DFT results

Co$_{2}$Pd (001) (Immm, orthorhombic), 4.0 Å film / GGA-PBEsol / magnetization M 1.43 μB/atom
C$_{3}$NbTa$_{2}$ (P$\bar{3}$m1, trigonal), neutral Nb vacancy ($\mathrm{V_{Nb}}$), 24-atom cell / GGA-PBEsol / DOS within ~0.4 eV of E$_{F}$ 0.285 states/eV per atom
Cs2BrCl (R-3m), (11-20) surface, 7.5 Å film / GGA-PBEsol / mean nearest-neighbour distance 3.430 Å / height difference between the highest and lowest nuclei in the film 5.065 Å / minimum atomic pair distance r$_{min}$ 3.386 Å
bcc Fe (Im-3m) / SevenNet-0 (machine-learned potential) / V/N 11.5 A^3/atom; vs expt.: volume 11.84 Å³/atom (diffraction)